Benchmark for C10H10N2O (P-1)

Volume. Calculations give 8.56 Å³/atom with r2SCAN+rVV10. Experiment gives 9.31 Å³/atom (173 K, diffraction).